First-principles data

Within HSE06 hybrid DFT, LiGaC (F-43m) is found to have a theoretical E_gap of 1.67 eV. Cu2InAlO4 (Imm2, no. 44) (-1% (100) biaxial strain) was studied in DFT (PBE), where its maximum distance from Al to its first-shell neighbors equals 2.008 Å and its strain perpendicular to the (100) plane equals 0.868 %. Mn6SnGeC2 (P4/mmm) (-4.5% biaxial strain in the (001) plane) was studied in DFT-LDA, where its net magnetic moment μ equals 0.54 μB per atom. In experiments on unstrained MnSn0.166667Ge0.166667C0.333333 (alloy, Pm-3m), the saturation moment per atom is 0.144 μB (1.8 K, isothermal magnetization M(H)). Within SevenNet-0 (machine-learned potential), As3N5 (Imm2, no. 44) (-2.4% (100) biaxial strain) is found to have a strain energy per atom of 5.992 meV/atom and a mean in-plane normal stress in the tension-positive convention of -3.562 GPa. Within r2SCAN meta-GGA, SnGeSi2O8 (C2) (-3% biaxial strain in the (001) plane) is found to have a mean atomic volume of 14.3 A^3/atom. Within PET-OMAD-S+D3(BJ) (machine-learned potential), Al4Te2SeS (P3m1) (on the lattice of Ga4Te2SeS) is found to have a min. optical phonon freq. at Γ (imag. as negative) of 32.65 1/cm. Within HSE06@PBE, BaMg2Bi2 (P-3m1, no. 164) is found to have a theoretical E_gap of 1.19 eV. Within WC, Mg5ZnS6 (C2/m, no. 12) (under uniaxial strain of -1% in the [100] direction) is found to have a theoretical E_gap of 1.86 eV. Ca2SnTiO6 (Pmm2, no. 25) was studied in PBE+U (remark: doubtful), where its orientationally averaged effective hole mass (harmonic average) equals 1.633 mₑ. Within DFT (PBEsol), GaBP2 (P3m1, no. 156) (remark: doubtful) is found to have a mean electronic dielectric constant ε_∞ of 10.50 and an orientationally averaged refractive index in the long-wavelength limit of 3.240. Tm2FeGe3 (Pnma, no. 62) was studied in DFT (PBE), where its mean atomic volume equals 18.9 A^3/atom. Within PET-OMat-S (machine-learned potential), Ga3AlAs3Bi (Pm, no. 6) is found to have an enthalpy of formation of -0.21 eV atom⁻¹. HZO (HfZrO4) (Pmmn, no. 59) (+1.5% (001) biaxial strain) was studied in r2SCAN meta-GGA, where its unit-cell parameter a equals 3.635 Å, its unit cell dimension b equals 3.636 Å, its c-axis length equals 10.34 Å, its ρ_calc equals 8.110 g/cm^3, its nearest-neighbor distance averaged over all atoms equals 2.079 Å and its shortest bond length from O to its first coordination sphere equals 2.073 Å. NiFe3O6 (R3, no. 146) was studied in CHGNet 0.3.0 (machine-learned potential), where its min. optical phonon freq. at Γ (imag. as negative) equals 133.6 1/cm. α-quartz SiO2 (P3221) was studied in DFT-LDA (remark: doubtful: it includes the strain energy of another functional's geometry), where its enthalpy of formation equals -3.04 eV atom⁻¹. Experiment gives it a formation enthalpy of -911 kJ/mol, or -3.15 eV/atom (α quartz, 298.15 K). MgCdZn2O4 (Pm, no. 6) (under uniaxial strain of +3.6% in the [010] direction) was studied in DFT (PBE), where its unit-cell parameter a equals 5.383 Å, its unit cell dimension b equals 3.482 Å, its c-axis length equals 5.781 Å, its ρ_calc equals 5.080 g/cm^3, its nearest-neighbor distance averaged over all atoms equals 2.025 Å and its shortest bond length from Mg to its first coordination sphere equals 1.969 Å. Within PBE0@PBE, 14H-silicon carbide (P3m1, no. 156) (+0.75% (10-10) biaxial strain) is found to have a theoretical E_gap of 3.28 eV. Experiment gives unstrained SiC (phase not stated) a band gap of 2.3 eV (298 K, one of two polymorphs). Ge3Si (P3m1) (+0.75% biaxial strain in the (0001) plane) was studied in DFT-LDA, where its min. optical phonon freq. at Γ (imag. as negative) equals 53.26 1/cm. CdHgSSe (R3m) (-1.5% uniaxial strain along [0001]) was studied in DFT (PBE), where its strain energy per atom equals 1.173 meV/atom and its stress along the uniaxial loading direction (positive for tension) equals -0.858 GPa. Within DFT (PBE), strontium nitride chloride (Sr2NCl) (R-3m, no. 166) ((0001) biaxial strain, ε_∥ = -4.5%, ε_⊥ = 0) is found to have a min. optical phonon freq. at Γ (imag. as negative) of 115.8 1/cm. Within DFT (PBE), MgZnO2 (R-3m, no. 166) (+2% (0001) biaxial strain) is found to have an electron band mass of 0.25 mₑ. 1T-niobium ditelluride (P-3m1, no. 164) was studied in rev-vdW-DF2, where its theoretical E_gap equals 0.00 eV. In the lab, NbTe2 (C2/m) shows a band gap of 0 eV (a metal, no gap). Within r2SCANh, Sr2ScNbO6 (I4/m, no. 87) ([100] axis strained by +3%, remaining dimensions unchanged) is found to have a theoretical E_g^dir of 4.197 eV. Within DFT (PBE), InPS4 (I-4, no. 82) (+1% (001) biaxial strain) is found to have a mean atomic volume of 26.3 A^3/atom. Measurements on unstrained InPS4 (I-4) find a volume of 23.87 Å³/atom (diffraction). Within DFT (PBEsol), WTaAg2 (Imm2, no. 44) (at 3 GPa) is found to have a unit-cell parameter a of 3.019 Å, a unit cell dimension b of 4.840 Å, a c-axis length of 9.124 Å, a ρ_calc of 14.46 g/cm^3, a nearest-neighbor distance averaged over all atoms of 2.663 Å and a shortest bond length from Ag to its first coordination sphere of 2.734 Å. FeIr3 (Pm-3m, no. 221) was studied in DFT (PBE) (remark: not the ground state), where its D(E) averaged from about 0.2 eV below to about 0.2 eV above E_F equals 1.226 states/eV per atom, its ⟨v_F⟩ equals 3.206 10⁵ m/s, its spin polarization around the Fermi energy equals 30.23 % and its largest local spin magnetic moment μ_spin equals 2.797 Bohr magnetons. Within PBE+D3(BJ), ScB5N6 (P-62m) is found to have a mean atomic volume of 9.4 A^3/atom. ErFeC4 (I4/mmm, no. 139) was studied in DFT (PBE), where its unit-cell parameter a equals 7.200 Å and its c-axis length equals 8.421 Å. Al2NP (R3m, no. 160) was studied in DFT (PBEsol), where its mean atomic volume equals 14.9 A^3/atom. Within PET-OMat-S (machine-learned potential), Al3Ga2Sb3As2 (R3m, no. 160) is found to have a mean atomic volume of 27.5 A^3/atom. Within DFT (PBEsol), Sr2CdWO6 (Fm-3m, no. 225) (using the Sr2MgWO6 cell parameters) is found to have a nearest-neighbor distance averaged over all atoms of 2.074 Å and an average Cd-site bond length (6 nearest neighbors) of 2.084 Å. neodymium gallate (NdGaO3) (Pm-3m, no. 221) was studied in DFT (PBE), where its mean atomic volume equals 11.7 A^3/atom. When NdGaO3 (Pnma) is measured, the volume is 11.44 Å³/atom (diffraction).